| Formula | Space group | Functional | Remark | Result | experiment |
|---|---|---|---|---|---|
| wurtzite-stannite Cu2CdGeS4 | Pmn21 | DFT-HSE06 | - | theoretical least direct gap 1.72 eV; density 4.54 g/cm³; energy above competing phases -19 meV/atom | band gap 2.05 eV (orthorhombic wurtzite-like, quoted from earlier experiment), density 4.6067 g/cm³ (orthorhombic, X-ray density) |
| KTb2CuSe4 | Cmcm, No. 63 | DFT-HSE06 | 4f levels left out | theoretical least direct gap 1.89 eV | - |
| K3AlO3 | C2/m, No. 12 | DFT-HSE06 | - | theoretical least direct gap 4.54 eV; density 2.62 g/cm³; energy above competing phases -22 meV/atom | - |
| Cu2AlBS4 | I-4, No. 82 | DFT-HSE06 | - | theoretical least direct gap 3.00 eV | - |